{"formula": "strontium hexafluorogermanate", "sg": "No. 225", "xc": "PET-MAD-S 1.6 (machine-learned potential)", "formation energy from the elements [eV atom⁻¹]": -3.32}
{"formula": "Pb3SeTe2", "sg": "No. 71", "case": "+2% biaxial strain in the (001) plane", "xc": "LDA", "average volume per atom [A^3/atom]": 32.0}
{"formula": "cesium hexachloroplutonate(IV)", "sg": "No. 164", "xc": "r²SCAN", "average volume per atom [A^3/atom]": 33.1, "experiment": "volume 32.26 Å³/atom (diffraction)"}
{"formula": "AlNaSiO4", "sg": "No. 82", "xc": "PET-MAD-S 1.6 (machine-learned potential)", "bulk modulus [GPa]": 58, "experiment": "AlNaSiO4 (calcium ferrite type, Pnma): bulk modulus 185 GPa (polycrystal, third-order Birch-Murnaghan fit, K' refined, diamond anvil cell XRD)"}
{"formula": "KTlSeS", "sg": "Ima2", "xc": "r²SCAN", "lowest Γ-point phonon frequency excluding acoustic modes (imaginary reported as negative) [1/cm]": 42.57, "orientationally averaged electronic relative permittivity εr,∞": 5.990, "isotropically averaged refractive index n(λ → ∞)": 2.447}
{"formula": "AlGaIn2P4", "sg": "No. 8", "case": "-3.6% biaxial strain in the (100) plane, other dimensions held", "xc": "GW (G0W0 from HSE06)", "calculated E_gap [eV]": 1.74, "experiment": "unstrained Al0.25Ga0.25In0.5P (alloy, F-43m): band gap 2.25 eV (disordered alloy, at direct-indirect crossover composition)"}
{"formula": "ordered AlSb0.6As0.4", "sg": "No. 8", "xc": "PBEsol", "lowest Γ-point phonon frequency excluding acoustic modes (imaginary reported as negative) [1/cm]": 56.50}
{"formula": "NiCuBa2O4", "sg": "No. 12", "case": "-2% biaxial strain in the (001) plane", "xc": "PBEsol", "average volume per atom [A^3/atom]": 15.1}